diamond cubic Si (Fd-3m), (001) surface, 21.7 Å film, hydrogen-capped by PBEsol → surface energy relative to the bulk and H2 molecules 0.494 J/m²
(001)-oriented RuNi2Si6 surface (Immm, #71), d_slab = 17.4 Å by r2SCAN → density of states within about 0.2 eV of the Fermi level 0.291 states/eV per atom
TiNbMn2Fe2 (Cmc2_1, #36) by PET-OMat-S (machine-learned potential) → shear modulus (Hill average) 64.22 GPa, Young's modulus (Hill average) 169.9 GPa, highest zone-centre vibration of the computed cell 332.9 cm⁻¹, energy of mixing from TiNbFe4 and TiNbMn4 in the P63mc structure 9.283 meV/atom
antiperovskite Sc3InC (Pm-3m) by r2SCAN → density of states within about 0.4 eV of the Fermi level 0.212 states/eV per atom, shear modulus (Hill average) 89.49 GPa, Young's modulus (Hill average) 208.7 GPa, elastic constant C11 227.3 GPa, elastic constant C12 42.65 GPa, elastic constant C44 87.64 GPa
Zr2Rh4AlPb (R-3m, #166), niobium-for-zirconium substitution, 1 out of 8 by PET-OMat-S (machine-learned potential) → substitution energy 1.23 eV
(001)-oriented W2MoSi6 surface (C222, #21), d_slab = 19.8 Å by r2SCAN → surface energy 2.09 J/m2
BiSbSe2Te (R-3m), sheet, 3 layers by PBE+D3(BJ) → ionization potential 5.19 eV
cubic cesium lead fluoride (Pm-3m, #221) by LDA → computed band gap 2.79 eV
BiSbTa2Se8, 2D form by PBEsol → density of states within about 0.4 eV of the Fermi level 0.286 states/eV per atom, energy of mixing from SbTaSe4 and BiTaSe4 as such sheets 0.307 meV/atom
Mg2BrCl3, sheet by PBEsol → ionization potential 6.60 eV
rock-salt yttrium nitride, neutral vacant nitrogen site, 32-atom host supercell by PBE → mean outward shift of the defect site's first shell of neighbours 0.077 Å, largest shift of a host atom 0.077 Å
(010)-oriented monoclinic zirconia surface, d_slab = 7.9 Å by HSE06@PBE → computed band gap 3.58 eV [experiment: bulk ZrO2 (P21/c): band gap = 5.5 eV]
Se3S5 (I4/mmm, #139) by PBE → volume 19.3 Å³/atom
1T-tin diselenide (P-3m1, #164), 2D form, 5-layer-thick film by r2SCAN+rVV10 → ionization potential 6.15 eV
ordered MgGeAs1.5P0.5 (C2, #5) by PBE → density 3.768 g/cm³, mean distance to the nearest neighbour 2.455 Å, lattice constant a 12.58 Å, lattice constant b 5.988 Å, lattice constant c 5.940 Å, β of the conventional cell 117.7 °
SnPtSSe3 (Pm), sheet, 1 layer by r2SCAN+rVV10 → hole mass (harmonic mean over directions) 0.404 m_e
MgCoO2 (Pmn2_1, #31) by r2SCAN (remark: not the ground state) → largest spin moment on one atom 2.451 μB
Sn3CSi12 (P3m1, #156) by PBE → density of states within about 0.4 eV of the Fermi level 0.142 states/eV per atom, energy of mixing from SnSi3 and CSi3 in the P3m1 structure 16.70 meV/atom
ordered HfSnS1.5Se2.5 (Cm, #8) by PET-OMat-S+D3(BJ) (machine-learned potential) → volume 24.1 Å³/atom
ilmenite (TiFeO3), (0001) facet, d_slab = 9.2 Å by PBEsol → surface energy 0.89 J/m2
boron nitride (Fmm2, #42), (010) biaxial strain, ε∥ = +0.75% by HSE06@PBE → computed widest gap near the Fermi level 4.561 eV, computed gap between filled and empty levels 4.561 eV [experiment: unstrained BN (hexagonal, P63/mmc): band gap = 5.95 eV (single crystal, direct, estimated from experiment)]
chalcopyrite copper aluminum disulfide, neutral interstitial oxygen atom, 32-atom host supercell by PBEsol → largest shift of a host atom 0.580 Å
ordered Ta0.25Nb0.75Co2 (R3m, #160) by SevenNet-0 (machine-learned potential) → bulk modulus 202 GPa
SnPbSTe (Cm), (010) surface, 8.8 Å film by PBE → mean distance to the nearest neighbour 2.765 Å, distance between the film's outermost nuclei 6.830 Å, shortest distance between two atoms 2.626 Å